{"compound": "MnNbO4", "space_group": "Cmmm, No. 65", "method": "PBEsol", "remark": "not the ground state", "average volume per atom [A^3/atom]": 11}
{"compound": "BaCrSb2", "space_group": "I4/mmm", "system": "at 4.5 GPa", "method": "PBEsol", "average volume per atom [A^3/atom]": 26}
{"compound": "GeSi4C5", "space_group": "I-4m2, No. 119", "system": "biaxially strained by +2.4% in the (001) plane", "method": "GFN1-xTB (tight binding)", "average volume per atom [A^3/atom]": 12}
{"compound": "LiCuCl2", "space_group": "R-3m", "method": "PW91", "average volume per atom [A^3/atom]": 17}
{"compound": "Pd3Cu", "space_group": "Cmmm", "method": "PET-OMat-S (machine-learned potential)", "average volume per atom [A^3/atom]": 15}
{"compound": "diamond-cubic Ge", "space_group": "Fd-3m", "method": "PBEsol", "average volume per atom [A^3/atom]": 23, "observed": "volume 22.64 Å³/atom (298 K, diffraction)"}
{"compound": "CdMgHg2STe3", "space_group": "Pm, No. 6", "method": "PBE", "average volume per atom [A^3/atom]": 33}
{"compound": "In2Ga2Sb3P", "space_group": "R3m, No. 160", "system": "biaxially strained by +1% in the (0001) plane", "method": "PET-OMat-S (machine-learned potential)", "average volume per atom [A^3/atom]": 31}
{"compound": "wurtzite GaP", "system": "+0.8% strain applied along the [11-20] axis", "method": "CHGNet 0.3.0 (machine-learned potential)", "average volume per atom [A^3/atom]": 21, "observed": "unstrained GaP (F-43m): volume 20.24 Å³/atom (diffraction)"}
{"compound": "ZrO2", "space_group": "Pca2_1, No. 29", "method": "AM05", "average volume per atom [A^3/atom]": 11, "observed": "volume 11.28 Å³/atom (diffraction)"}
{"compound": "HfTiO4", "space_group": "C2", "system": "-1% biaxial strain in the (001) plane", "method": "optB88-vdW", "average volume per atom [A^3/atom]": 13}
{"compound": "Al3InN4", "space_group": "Cm, No. 8", "system": "-0.75% strain applied along the [010] axis", "method": "PBEsol", "average volume per atom [A^3/atom]": 12}